Task: estimate the r²SCAN result for α-AlAsO₄.
Answer: cell volume per atom 14 Å³ per atom
As measured, it has a volume of 13.68 Å³/atom (diffraction).

Q: What does N12 give for MgZnSi2SbP3 (P1)?
A: The cell volume per atom is 21 Å³ per atom.

Q: What does MACE-MPA-0 (machine-learned potential) give for monoclinic LaHf₂Cd₃In₆ (C2/m)?
A: The cell volume per atom is 24 Å³ per atom.

Q: What does BEEF-vdW give for orthorhombic NiAl (Pmmn)?
A: The cell volume per atom is 13 Å³ per atom.
Experiment gives NiAl (Pm-3m) a volume of 11.96 Å³/atom (diffraction).

Task: estimate the r²SCAN result for orthorhombic AuPd₃In₂ (Amm2).
Answer: cell volume per atom 17 Å³ per atom

Task: estimate the PBEsol result for Mg3MoP4 (Pmn21).
Answer: cell volume per atom 23 Å³ per atom

Q: What does PET-MAD-S 1.6 (machine-learned potential) give for Pd3PtGe4 (Pm)?
A: The cell volume per atom is 16 Å³ per atom.

Q: What does r²SCAN give for Zn2HgSe3 (I212121)?
A: The cell volume per atom is 22 Å³ per atom.

Task: estimate the r²SCAN result for SrIrFeGe2 (F222).
Answer: cell volume per atom 19 Å³ per atom

Q: What does MACE-MPA-0 (machine-learned potential) give for TaRhCo (P63/mmc) (-1.5% biaxial strain in the (0001) plane)?
A: The cell volume per atom is 14 Å³ per atom.

Q: What does HSE06 give for trigonal In₃Sn₂ (P3̄m1)?
A: The cell volume per atom is 29 Å³ per atom.

Q: What does r²SCAN give for cubic NiV (Pm3̄m)?
A: The cell volume per atom is 12 Å³ per atom.